Simulation summary

With DFT-LDA, we obtain for CdI2-type SnSe2 a hole mass (harmonic mean over directions) of 0.936 m_e.
With DFT (PBE), we obtain for the Cu-Ni-Sn compound Cu2NiSn (Amm2) (+2% biaxial strain parallel to (001)) a density of states within about 0.2 eV of the Fermi level of 0.431 states/eV per atom.
Calculations on Ti3AlN (titanium aluminum nitride) (Pm-3m) (+1% uniaxial strain parallel to [110]) with AM05 yield a computed band gap of 0.00 eV.
Calculations on V2S5 (Pmmn) with DFT (PBE) yield a computed band gap of 0.59 eV.
With BLYP, we obtain for Sn4C9Si3 (P3m1) (+1.6% biaxial strain parallel to (0001)) a density of states within about 0.4 eV of the Fermi level of 0.154 states/eV per atom.
With MACE-MPA-0 (machine-learned potential), we obtain for Nb3WC2N2 (Pm) (remark: without LO-TO splitting) a highest zone-center phonon of 546 cm⁻¹.
With DFT (PBEsol), we obtain for the Rh-Pt compound RhPt (R-3m) (+1.6% biaxial strain parallel to (0001)) (remark: doubtful) an energy relative to the unstrained cell of 10.39 meV/atom.
Calculations on CsInO2 (cesium indium oxide) (P63/mmc) with DFT (PBEsol) yield a lowest optical phonon at the zone centre (negative if imaginary) of 45.84 cm⁻¹, a mean electronic relative permittivity of 4.681, a long-wavelength refractive index (mean over directions) of 2.163 and a birefringence (extraordinary less ordinary index) of -0.072.
Calculations on Bi2O2Se (I4/mmm) with DFT (PBEsol) yield a computed smallest direct gap of 1.441 eV.
Calculations on ordered W0.5Mo0.5S1.5Se0.5 (P3m1) (+1.5% biaxial strain parallel to (0001)) with PBE+D3(BJ) yield a strain normal to the (0001) plane of -0.509 %.
Calculations on CdI2-type HfSe2 (+1.5% biaxial strain parallel to (0001)) with HSEsol yield a computed smallest direct gap of 1.975 eV. Measurements on unstrained HfSe2 (1T, P-3m1) find a smallest direct gap of 2.02 eV (reflectivity).
With PET-OMAD-S (machine-learned potential), we obtain for PbCl2 (P42/mnm) a volume of 32.8 Å³ per atom. Measurements on PbCl2 (Pnma) find a volume of 25.91 Å³/atom (diffraction).
With DFT (PBEsol), we obtain for K2PbWF12 (potassium lead tungsten fluoride) (Cmmm) (remark: doubtful: it includes the strain energy of another functional's geometry) a formation energy of -2.48 eV per atom.
Calculations on WReS4 (tungsten rhenium sulfide) (P-6m2) (pressure: 3 GPa) with r2SCAN+rVV10 yield a magnetic moment of 0.13 μB per atom.
With DFT (PBEsol), we obtain for GaAl7P8 (Pm) (-2% uniaxial strain along [010]) an electron effective mass of 0.32 electron masses.
With DFT (PBE), we obtain for TiSiC2 (P3m1) a formation energy of -0.17 eV per atom.